* NbNi in P4/mmm, No. 123: LDA formation energy -0.2 eV/atom [experimental value: Nb6.5Ni6.5 (alloy, R-3m): formation enthalpy -293.8 kJ/mol, or -0.2342 eV/atom (calorimetry)]
* O$_6$Sr$_2$TaTl in Fm$\bar{3}$m, No. 225: LDA (remark: doubtful: it includes the strain energy of another functional's geometry) formation energy -2.7 eV/atom
* Ag$_3$Cs$_2$F$_6$Li in C2, No. 5, at the lattice parameters of Cs$_2$Na$_3$LiF$_6$: PBEsol (remark: doubtful) mean electronic relative permittivity 3.231, long-wavelength refractive index (mean over directions) 1.798
* Sb$_3$Se$_2$ in R$\bar{3}$m, No. 166, -3.6% (0001) biaxial strain: LDA volume 26 Å³/atom
* Ag2InO4 in I41/a: HSE06 volume 12 Å³/atom
* AsPSr$_3$ in Pmmn, No. 59: LDA volume 30 Å³/atom
* LaYO3 in P-3m1, at 5 GPa: PET-OMat-S (machine-learned potential) mean lattice thermal conductivity at 300 K 3.738 W/(m K), lattice thermal conductivity across the c axis at 300 K 3.788 W/(m K), lattice thermal conductivity along the c axis at 300 K 3.639 W/(m K), mean lattice thermal conductivity at 300 K with a single isotope of each element 3.740 W/(m K)
* ORb$_2$ in P$\bar{3}$m1, No. 164: HSE06 computed band gap 1.1 eV
* CuF$_2$Li$_4$N in Immm, No. 71: PET-MAD-S 1.6 (machine-learned potential) volume 12 Å³/atom
* AgCu$_3$MgSc in R3m, No. 160: WC (remark: doubtful: it includes the strain energy of another functional's geometry) formation energy -0.2 eV/atom
* Ag$_2$S$_4$SiZn in I$\bar{4}$, No. 82, under uniaxial strain of +1.6% in the [110] direction: HISS volume 21 Å³/atom
* InSe in Pnnm, No. 58, at the lattice parameters of InS: r2SCAN computed band gap 1.1 eV [experimental value: unstrained InSe (γ): band gap 1.25 eV (direct, bulk)]
* N$_2$OSr$_3$Zn in P4/mmm, No. 123: PBEsol hole mass (harmonic mean over directions) 0.624 m_e, shear modulus (Hill average) 43.75 GPa, Young's modulus (Hill average) 110.7 GPa, elastic constant C11 136.6 GPa, elastic constant C12 40.48 GPa
* Mg$_4$SnTe$_5$ in Immm, No. 71: PET-OMAD-S (machine-learned potential) volume 27 Å³/atom
* AlCu$_2$InO$_4$ in P2/m, No. 10: PBEsol electron effective mass 0.57 m_e
* PbRh$_{10}$Sn in C2/m, No. 12, under uniaxial strain of +2% in the [100] direction: HSE06 volume 15 Å³/atom
* C$_4$TiW$_3$ in Amm2, No. 38: r2SCAN formation energy -0.2 eV/atom
* Ni$_3$Rh$_2$ in Immm, No. 71, -0.5% (100) biaxial strain: SevenNet-l3i5 (machine-learned potential) volume 12 Å³/atom
* N$_4$NbTa$_2$Zr in Pmm2, No. 25: PBEsol elastic Debye temperature 618.1 K
* AlS$_4$W in Cmmm, No. 65: PET-OMAD-S (machine-learned potential) (remark: without LO-TO splitting) highest zone-center phonon 435 cm-1
* AgCeGe in P6$_3$mc, No. 186: r2SCAN largest spin moment on one atom 0.992 μB [experimental value: ordered moment 1.6 μB (for Ce, neutron powder diffraction)]
* D03 AlCu$_3$, under uniaxial strain of +2% in the [001] direction: PET-OMAD-S (machine-learned potential) energy relative to the unstrained cell 0.069 meV/atom, uniaxial stress, positive in tension 0.052 GPa
* Cd$_4$STe$_3$ in P3m1, No. 156: PET-OMat-S (machine-learned potential) (remark: without LO-TO splitting) highest zone-center phonon 251 cm-1
* MgS$_3$Zn$_2$ in P3m1, No. 156, +0.5% (0001) biaxial strain: DD-r2SCANH computed smallest direct gap 4.145 eV
* GaRu$_2$Sc$_3$ in P4/mmm, No. 123: PBEsol resistivity at 300 K 10 μΩ cm
* GaHfInZr in P4mm, No. 99: HISS density of states within about 0.2 eV of the Fermi level 0.431 states/eV per atom, mean Fermi velocity 6.178 10⁵ m/s
* Hg$_2$Mg$_2$S$_3$Se in R3m, No. 160: r2SCAN computed band gap 0.6 eV
* Mo$_2$PtRh in I4/mmm, No. 139: r2SCAN+rVV10 formation energy -0.3 eV/atom
* S$_2$SeSr$_6$Te$_3$ in C2, No. 5: r2SCAN computed smallest direct gap 2.569 eV
* O$_6$Ru$_2$Sr in P$\bar{3}$1m, No. 162: rVV10 lowest optical phonon at the zone centre (negative if imaginary) 106.5 cm⁻¹
* Cd$_5$PbSe$_6$ in R3, No. 146: PBEsol electron effective mass 0.18 m_e
* Al$_2$In$_3$P$_2$Sb$_3$ in R3m, No. 160: N12 (remark: without LO-TO splitting) highest zone-center phonon 421 cm-1